Computed values

- WMoO6 in P4/nmm, tetragonal: DFT (LDA) volume per atom 13.6 A^3/atom
- KZnP in P63/mmc, hexagonal, (0001) in-plane biaxial strain of -1%: PET-OMat-S+D3(BJ) (machine-learned potential) volume per atom 23.4 A^3/atom; vs experiment: unstrained KZnP (P63/mmc): volume = 24.48 Å³/atom (diffraction)
- beta-tin germanium in I41/amd, tetragonal: DFT-PBE volume per atom 19.3 A^3/atom; vs experiment: Ge (Fd-3m): volume = 22.63 Å³/atom (diffraction)
- Ge4N4OS in Cm, -1% uniaxial strain along [010]: SevenNet-0 (machine-learned potential) volume per atom 14.9 A^3/atom
- Sn7Si in P3m1, trigonal: GFN1-xTB (tight binding) volume per atom 32.5 A^3/atom
- SnGe2Te3 in P-3m1, trigonal: SevenNet-l3i5 (machine-learned potential) volume per atom 29.0 A^3/atom
- PdPb2 in I4/mcm, tetragonal, (001) in-plane biaxial strain of +4.5%: DFT-PBE volume per atom 25.7 A^3/atom; vs experiment: unstrained PdPb2 (I4/mcm): volume = 22.95 Å³/atom (diffraction)
- Ga3InP4 in P3m1: DFT-PBEsol volume per atom 21.4 A^3/atom
- Ta6AsP5 in P-62m, hexagonal: DFT-PBEsol volume per atom 15.7 A^3/atom
- SrMg3 in P63/mmc, hexagonal, (0001) in-plane biaxial strain of +2.25%: MACE-MPA-0 (machine-learned potential) volume per atom 30.9 A^3/atom
- TiTaSiGe in Pmmm, orthorhombic, [100] axis strained uniaxially by +1%: PET-OMAD-S (machine-learned potential) volume per atom 15.5 A^3/atom
- SnSi3C2Ge2 in P3m1, trigonal: MACE-MPA-0 (machine-learned potential) volume per atom 16.0 A^3/atom
- SI in Aea2, orthorhombic: rev-vdW-DF2 volume per atom 31.6 A^3/atom
- HfZr3Se8 in I-42m: DFT-r2SCAN volume per atom 24.3 A^3/atom
- lanthanum silver oxysulfide in P3m1, trigonal, (0001) in-plane biaxial strain of +1.6%: DFT-PBE volume per atom 23.0 A^3/atom; vs experiment: unstrained LaAgOS (P4/nmm): volume = 18.74 Å³/atom (diffraction)
- InGaSTe in Pmn21, orthorhombic, [100] axis strained uniaxially by +1.5%: PET-OMAD-S (machine-learned potential) volume per atom 25.3 A^3/atom
- TaSbO5 in I4mm, tetragonal, at p = 5 GPa: PET-OMAD-S (machine-learned potential) volume per atom 17.7 A^3/atom
- boron phosphate in P3121, trigonal, at p = 15 GPa: PET-OMat-S (machine-learned potential) volume per atom 8.7 A^3/atom; vs experiment: BPO4 (P3121) at ambient pressure: volume = 9.48 Å³/atom (diffraction)
- ZnIn2P2Br2 in R3m: rVV10 volume per atom 28.6 A^3/atom
- Li2SnTeO6 in R3, rhombohedral: DFT-PBEsol volume per atom 10.5 A^3/atom; vs experiment: Li2SnTeO6 (Pnn2): volume = 10.89 Å³/atom (diffraction)
- Na2In2S3 in C2/m, monoclinic, (010) in-plane biaxial strain of -0.8%: DFT-PBE volume per atom 25.2 A^3/atom
- PtNi4CuAl6 in Pm, monoclinic, [010] axis strained uniaxially by +1%: PET-OMat-S (machine-learned potential) volume per atom 12.7 A^3/atom
- NiO in P4/nmm: rev-vdW-DF2 volume per atom 10.4 A^3/atom; vs experiment: NiO (Fm-3m): volume = 9.11 Å³/atom (diffraction)
- Cd3Zn3STe5 in P3m1: DFT-PBEsol volume per atom 29.5 A^3/atom
- hexagonal diamond tin in P63/mmc, hexagonal: DFT-PBE volume per atom 36.4 A^3/atom; vs experiment: Sn (I41/amd): volume = 27.05 Å³/atom (diffraction)
- InGaS2 in R3m, rhombohedral: PET-OMat-S+D3(BJ) (machine-learned potential) volume per atom 23.7 A^3/atom
- A-type scandia, [11-20] axis strained uniaxially by +1.2%: DFT-PBEsol volume per atom 10.9 A^3/atom; vs experiment: unstrained Sc2O3 (Ia-3): volume = 11.96 Å³/atom (diffraction)
- SnSi4 in R3m, rhombohedral, (0001) in-plane biaxial strain of +2.4%: DFT-PBEsol volume per atom 23.5 A^3/atom
- TlGeI3 in Cmcm, orthorhombic: DFT-PBE volume per atom 38.4 A^3/atom
- Sr3SnZr2O9 in Cmmm, at 12 GPa: PET-OMat-S (machine-learned potential) volume per atom 13.4 A^3/atom
- NiAs-type titanium monoantimonide: PET-OMat-S (machine-learned potential) volume per atom 22.3 A^3/atom; vs experiment: volume = 22.91 Å³/atom (diffraction)
- K2NiF4-type Ba2RuO4 in I4/mmm, +2% uniaxial strain along [100]: DFT-PBE volume per atom 15.9 A^3/atom